Calculated properties

Within DFT-PBE, tetragonal CoAu₃AgCd₃ (P4mm) (-1.6% [001] uniaxial strain) is found to have a net magnetic moment μ of 0.2 μB/atom. hexagonal NbMoN₂ (P-6m2) (at 2.5 GPa) was studied in DFT-r2SCAN, where its unit cell dimension a equals 2.908 Å, its c equals 11.28 Å, its crystallographic density D_x equals 8.714 g/cm³, its mean nearest-neighbour distance equals 2.187 Å, its min. Mo–1NN distance equals 2.170 Å and its longest Mo bond length in the first coordination shell equals 2.173 Å. Within DFT (LDA), trigonal LiSbO₂ (P3m1) (at 4 GPa) (remark: doubtful: the gap is so narrow that the bands may be inverted) is found to have a hole effective mass (harmonic mean over directions) of 0.121 m0. orthorhombic CdZnSSe (Pmm2) (+1.6% [001] uniaxial strain) was studied in r2SCANh, where its calculated minimum direct energy gap equals 1.911 eV. Measurements on Cd0.5Zn0.5S0.5Se0.5 (wurtzite, P63mc) find a band gap of 2.45 eV (film, 300 K, optical transmission). monoclinic GaCu₂InO₄ (P2/m) was studied in MACE-MPA-0 (machine-learned potential), where its shear modulus (VRH average) equals 46.07 GPa, its Young's modulus (Voigt–Reuss–Hill average) equals 123.5 GPa, its ν (Hill average) equals 0.340, its longitudinal acoustic velocity (polycrystalline average) equals 5.609 km/s, its transverse sound velocity v_t of the polycrystalline aggregate equals 2.761 km/s and its Debye temperature derived from elastic moduli equals 393.5 K. Within PET-OMat-S (machine-learned potential), monoclinic IrNiGeSi (P2₁/m) is found to have an enthalpy of formation of -0.5 eV per atom. Within DFT (LDA), Pd (Fm-3m) is found to have an average volume per atom of 14 Å^3/atom. Measurements on it find a volume of 14.71 Å³/atom (diffraction). Within SevenNet-0 (machine-learned potential), Fe2Co3Pt7Mn2 (P4mm) (remark: without LO-TO splitting) is found to have a highest optical phonon frequency at Γ of 259 cm⁻¹. orthorhombic TaWGeSi₃ (Amm2) was studied in DFT-PBEsol, where its average volume per atom equals 14 Å^3/atom. RuWO5 (Amm2) was studied in DFT-r2SCAN (remark: doubtful: it includes the strain energy of another functional's geometry), where its enthalpy of formation equals -1.7 eV per atom. Within DFT-r2SCAN, tetragonal LaSc₂S₄Br (P4/mmm) is found to have an average volume per atom of 30 Å^3/atom. hexagonal Co₆ZrNiGe₅ (P-6m2) was studied in PET-OMat-S (machine-learned potential), where its K_0 equals 171 GPa.